{"formula": "MoZrP2Cl2", "case": "2D sheet", "xc": "hybrid DFT (HSE06)", "remark": "doubtful: this k-mesh is coarse for a metal", "work function [eV]": 5.16}
{"formula": "anti-Ruddlesden-Popper Ba4Sb2O", "xc": "MACE-MPA-0+D3(BJ) (machine-learned potential)", "lowest optical phonon at the zone centre (negative if imaginary) [cm⁻¹]": -53.78}
{"formula": "ordered ReS1.5Se0.5", "sg": "P3m1, no. 156", "xc": "r2SCAN+rVV10", "density of states within about 0.2 eV of the Fermi level [states/eV per atom]": 0.939}
{"formula": "BiInSe2Te", "sg": "R3m", "xc": "PET-MAD-S 1.6+D3(BJ) (machine-learned potential)", "elastic constant C11 [GPa]": 46.52, "elastic constant C12 [GPa]": 57.74, "elastic constant C13 [GPa]": 20.41, "elastic constant C33 [GPa]": 41.91, "elastic constant C44 [GPa]": 2.03}
{"formula": "wurtzite gallium nitride", "sg": "P6_3mc, no. 186", "case": "under biaxial strain of -1.5% in the (11-20) plane", "xc": "GFN1-xTB (tight binding)", "remark": "without LO-TO splitting", "highest zone-center phonon frequency [cm⁻¹]": 481, "observed": "unstrained GaN (P63mc): highest zone-centre phonon = 692 cm⁻¹ (300 K, inelastic x-ray scattering)"}
{"formula": "Cs2Pb2Cl3Br3", "sg": "P-4m2", "xc": "PET-OMAD-S (machine-learned potential)", "lowest optical phonon at the zone centre (negative if imaginary) [cm⁻¹]": -29.01}
{"formula": "WLi8O6", "sg": "R-3, no. 148", "xc": "DFT (r2SCAN)", "calculated band gap [eV]": 0.00}
{"formula": "Ti2RuBiO6", "sg": "R3, no. 146", "xc": "PET-OMat-S (machine-learned potential)", "bulk modulus [GPa]": 161}
{"formula": "IrMnB2P2", "sg": "P1, no. 1", "xc": "optB88-vdW", "remark": "doubtful", "density of states within about 0.2 eV of the Fermi level [states/eV per atom]": 0.186}
{"formula": "Al4CoLa", "sg": "Pmma, no. 51", "case": "-1.6% strain applied along the [001] axis", "xc": "DFT (PBEsol)", "longest distance from Co to its first shell of neighbours [Å]": 2.560, "mean transverse strain [%]": 0.332}
{"formula": "MnW", "sg": "Cmm2, no. 35", "xc": "DFT-LDA", "net magnetic moment [μB per atom]": 0.55}
{"formula": "K3Sb2Cl9", "sg": "P321, no. 150", "case": "under biaxial strain of +1.5% in the (0001) plane", "xc": "DFT (r2SCAN)", "hole mass (harmonic mean over directions) [m_e]": 0.786, "energy relative to the unstrained cell [meV/atom]": 0.142, "mean in-plane stress, positive in tension [GPa]": 0.163}
{"formula": "AlMo6Ti", "sg": "Pm-3, no. 200", "case": "-3% strain applied along the [111] axis", "xc": "DFT (PBE)", "density of states within about 0.2 eV of the Fermi level [states/eV per atom]": 0.691, "energy relative to the unstrained cell [meV/atom]": 9.096, "uniaxial stress, positive in tension [GPa]": -6.111}
{"formula": "antiperovskite GaMn3C", "case": "FM", "xc": "DFT (PBEsol)", "net magnetic moment [μB per atom]": 0.79, "observed": "GaMn3C (Pm-3m): saturation moment per atom = 0.6622 μB (powder, in a saturating field, 4.2 K, high-field magnetisation)"}
{"formula": "Hf2BiKO6", "sg": "C2/m, no. 12", "xc": "MACE-MPA-0 (machine-learned potential)", "volume [Å³ per atom]": 18.6}
{"formula": "β-brass (ZnCu)", "sg": "Pm-3m, no. 221", "case": "-3.6% equibiaxial strain in (110), other strain components zero", "xc": "DFT (PBE)", "density of states within about 0.2 eV of the Fermi level [states/eV per atom]": 0.241, "mean Fermi velocity [10⁵ m/s]": 13.10, "energy relative to the unstrained cell [meV/atom]": 32.61, "mean in-plane stress, positive in tension [GPa]": -12.23}